First-principles data

ZrAl2Ge [I4/mmm] (compare: mixture) was studied in RPBE, where its volume V from the Hammer–Hansen–Nørskov functional (RPBE) equals 17.89 Å^3/atom and its RPBE formation energy equals -0.436 eV/atom. Within RPBE, Lu6PtGe2Si8 [Pmm2] (compare: mixture) is found to have a volume V from the Hammer–Hansen–Nørskov functional (RPBE) of 19.41 Å^3/atom and a RPBE formation energy of -0.640 eV/atom. Within RPBE, tetragonal yttrium dicarbide [I4/mmm] (compare: mixture) is found to have a volume V from the Hammer–Hansen–Nørskov functional (RPBE) of 14.33 Å^3/atom and a RPBE formation energy of -0.192 eV/atom. Experimentally, YC2 (I4/mmm) has a volume of 13.95 Å³/atom (diffraction) and a formation enthalpy of -90.9 kJ/mol, or -0.314 eV per atom (give or take 0.059, at 298 K, by Knudsen effusion mass spectrometry). Within RPBE, KTi4GeO2Te2 [P4/mmm] (compare: mixture) is found to have a volume V from the Hammer–Hansen–Nørskov functional (RPBE) of 20.78 Å^3/atom and a RPBE formation energy of -1.416 eV/atom. ordered SrTe0.4S0.6 [R-3m] (compare: mixture) was studied in RPBE, where its volume V from the Hammer–Hansen–Nørskov functional (RPBE) equals 32.86 Å^3/atom and its RPBE formation energy equals -1.905 eV/atom. HfFeSb [F-43m] (compare: mixture) was studied in RPBE, where its volume V from the Hammer–Hansen–Nørskov functional (RPBE) equals 19.69 Å^3/atom, its RPBE formation energy equals -0.331 eV/atom and its largest atomic magnetic moment calculated with the RPBE functional equals 1.20 μB. Th2O3Te [P4/nmm] (compare: mixture) was studied in RPBE, where its volume V from the Hammer–Hansen–Nørskov functional (RPBE) equals 23.12 Å^3/atom and its RPBE formation energy equals -3.107 eV/atom. Within RPBE, AlB2-type tantalum diboride (compare: mixture) is found to have a volume V from the Hammer–Hansen–Nørskov functional (RPBE) of 9.35 Å^3/atom and a RPBE formation energy of -0.634 eV/atom. In experiments on it, the volume is 8.81 Å³/atom (diffraction) and the formation enthalpy is -51.7 kcal/mol (298 K). LaI2Cl [Cmcm] (compare: mixture) was studied in RPBE, where its volume V from the Hammer–Hansen–Nørskov functional (RPBE) equals 74.03 Å^3/atom and its RPBE formation energy equals -1.803 eV/atom. Pa2Ni9P [Immm] (compare: mixture) was studied in RPBE, where its volume V from the Hammer–Hansen–Nørskov functional (RPBE) equals 13.71 Å^3/atom and its RPBE formation energy equals -0.507 eV/atom. Within RPBE, TiV2ZnC2 [P63/mmc] (compare: mixture) is found to have a volume V from the Hammer–Hansen–Nørskov functional (RPBE) of 11.83 Å^3/atom and a RPBE formation energy of -0.504 eV/atom. ScHf3P4 [Pm-3m] (compare: mixture) was studied in RPBE, where its volume V from the Hammer–Hansen–Nørskov functional (RPBE) equals 18.45 Å^3/atom and its RPBE formation energy equals -1.280 eV/atom. Within RPBE, Sc5Ta2N5 [I4/mmm] (compare: mixture) is found to have a volume V from the Hammer–Hansen–Nørskov functional (RPBE) of 13.20 Å^3/atom and a RPBE formation energy of -1.362 eV/atom. Within RPBE, Zr9N11 [P2/m] (compare: mixture) is found to have a volume V from the Hammer–Hansen–Nørskov functional (RPBE) of 14.46 Å^3/atom and a RPBE formation energy of -1.372 eV/atom. RbMoO3 [Pm-3m] (compare: mixture) was studied in RPBE, where its volume V from the Hammer–Hansen–Nørskov functional (RPBE) equals 13.08 Å^3/atom and its RPBE formation energy equals -1.706 eV/atom. Ca5Te3 [I4/mmm] (compare: mixture) was studied in RPBE, where its volume V from the Hammer–Hansen–Nørskov functional (RPBE) equals 38.40 Å^3/atom, its RPBE formation energy equals -1.132 eV/atom and its largest atomic magnetic moment calculated with the RPBE functional equals 0.00 μB.